First-principles data

InAl2P2As (space group I-4m2)
functional: r2SCAN
formation energy from the elements: -0.6 eV/atom

Al2C2Hf3Zr (space group #156)
functional: r2SCAN
mass density: 8.732 g cm⁻³
average nearest-neighbor distance: 2.451 Å
a-axis length: 3.278 Å
lattice parameter c: 14.40 Å
average nearest-neighbor distance at the 3-coordinate Hf site: 2.262 Å

HgMg2S6Zn3 (space group #156)
functional: PBEsol
electron effective mass m*: 0.18 m_0

yttrium orthovanadate (space group #63)
functional: HSE12
remark: doubtful: it includes the strain energy of another functional's geometry
energy relative to the I41/amd phase: 79.66 meV/atom

ScInN2 (space group Cmmm)
functional: evGW0@r²SCAN
calculated VBM–CBM gap: 2.0 eV

Mo2Pt2Se7Te (space group P3m1)
functional: rVV10
compression modulus: 41 GPa

CsSe2TeV (space group #2)
functional: MACE-MPA-0 (machine-learned potential)
compression modulus: 11 GPa

germanium monotelluride (space group #194)
functional: PBEsol
average DOS within approximately ±0.2 eV of the Fermi level: 0.188 states/eV per atom
⟨vF⟩: 6.507 10⁵ m/s
shear modulus (VRH average): 26.91 GPa
Young's modulus (Voigt–Reuss–Hill average): 68.87 GPa
C11: 69.70 GPa
C12: 34.17 GPa
lab value: GeTe (R3m): shear modulus = 20 GPa (resonant ultrasound spectroscopy at room temperature), Young's modulus = 50.9 GPa (resonant ultrasound spectroscopy at room temperature)

FMgO4Ru (space group #12)
functional: PBEsol
mass density: 3.214 g cm⁻³
average nearest-neighbor distance: 1.777 Å
length of lattice vector b: 7.033 Å
lattice parameter c: 8.399 Å
β angle of the conventional unit cell: 119.6 degrees
average nearest-neighbor distance at the 6-coordinate Mg site: 2.048 Å

silver aluminum oxide (space group #194), uniaxial strain ε = +2% along [0001]
functional: PBEsol+D3(BJ)
low-frequency dielectric constant: 11

antifluorite lithium sulphide (space group #225)
functional: LDA
isotropic Poisson ratio (VRH): 0.189
longitudinal sound velocity vl (polycrystalline): 7.327 km/s
transverse acoustic velocity vT in polycrystalline form: 4.536 km/s
ΘD (elastic): 611.7 K

S3SeTe3Y4 (space group #5)
functional: r2SCAN
remark: without LO-TO splitting
top zone-centre optical mode: 312 cm^-1

AlCuNi2 (space group #123)
functional: TM
average volume per atom: 11 Å^3/atom

Be2Cd2HgSe5 (space group R3m)
functional: PET-OMat-S+D3(BJ) (machine-learned potential)
formation energy from the elements: -0.4 eV/atom

AlAsBGaInN3 (space group #1)
functional: r2SCAN
shear modulus (VRH average): 80.97 GPa
Young's modulus (Voigt–Reuss–Hill average): 207.0 GPa
frequency of the highest optical mode at Γ in the computed cell: 797.6 cm^-1
mixing energy relative to InGaAlBAs4 and InGaAlBN4 in the I-4 structure: 230.8 meV/atom
isotropic Poisson ratio (VRH): 0.278
longitudinal sound velocity vl (polycrystalline): 6.882 km/s

In2Pb (space group #12)
functional: r2SCAN
remark: without LO-TO splitting
top zone-centre optical mode: 96 cm^-1

Ag2PdSn4 (space group #166), at the lattice parameters of PdCu2Sn4
functional: PBEsol
remark: without LO-TO splitting
top zone-centre optical mode: 252 cm^-1

rocksalt zirconium mononitride, ε_biax = -2.4% in the (111) plane, all other strains zero
functional: AM05
remark: without LO-TO splitting
top zone-centre optical mode: 549 cm^-1

As3In4P (space group #115)
functional: PET-OMat-S (machine-learned potential)
average volume per atom: 29 Å^3/atom

Ge2LaMnPd (space group #119), biaxial ε∥ = +2%, (110) plane
functional: WC
magnetic moment per atom: 0.8 μ_B/atom

CdPSeTl (space group #160)
functional: r2SCAN
mass density: 6.258 g cm⁻³
average nearest-neighbor distance: 2.597 Å
a-axis length: 4.299 Å
lattice parameter c: 21.22 Å
average nearest-neighbor distance at the 4-coordinate Tl site: 2.640 Å

Ag10PtAu (space group Fmmm), -1.5% biaxial strain in the (100) plane
functional: EAM (force field)
wavenumber of the lowest-lying optical phonon at the Brillouin zone centre (negative if imaginary): 48.12 cm^-1

Nb3Ni (space group Pm-3n)
functional: r2SCAN
mass density: 8.616 g cm⁻³
average nearest-neighbor distance: 2.608 Å
a-axis length: 5.066 Å
average nearest-neighbor distance at the 12-coordinate Ni site: 2.832 Å

Cu2V3 (space group #139), at 4 GPa
functional: PBEsol
average DOS within approximately ±0.2 eV of the Fermi level: 0.718 states/eV per atom

Ga5AlN2P4 (space group P3m1)
functional: HISS
electron effective mass m*: 0.16 m_0

VTaCB (space group P-6m2)
functional: r2SCAN
(ρλ)_ab: 21.83 10⁻¹⁶ Ω m²
ρ0 × λ (∥ c): 10.48 10⁻¹⁶ Ω m²

CuO2Sn (space group #194)
functional: MVS
average DOS within approximately ±0.2 eV of the Fermi level: 0.447 states/eV per atom
spin polarization near the Fermi level: -63.35 %
largest on-site spin moment: 0.727 μ_B

K2BaMo2O8 (space group R-3m), +1% uniaxial strain along [1-100]
functional: HSE06+BSE
electron–hole binding energy of the lowest direct excitonic state: 2.630 eV
lowest bright exciton energy: 3.718 eV
refractive index n at 589 nm with electron-hole interaction: 1.841

IrPtVW (space group #47)
functional: HSE06
average DOS within approximately ±0.2 eV of the Fermi level: 0.349 states/eV per atom
⟨vF⟩: 7.585 10⁵ m/s
shear modulus (VRH average): 188.3 GPa
Young's modulus (Voigt–Reuss–Hill average): 473.8 GPa
isotropic Poisson ratio (VRH): 0.258
longitudinal sound velocity vl (polycrystalline): 5.647 km/s

AlCaHfIr (space group #216)
functional: PET-MAD-S 1.6 (machine-learned potential)
shear modulus (VRH average): 50.11 GPa
Young's modulus (Voigt–Reuss–Hill average): 131.3 GPa
C11: 179.0 GPa
C12: 82.89 GPa
C44: 51.55 GPa
isotropic Poisson ratio (VRH): 0.310

NaHS (space group P21/m)
functional: r2SCAN
average nearest-neighbor distance at the 10-coordinate Na site: 2.891 Å

CaGaMgZn2 (space group #119)
functional: HSE06
formation energy from the elements: -0.2 eV/atom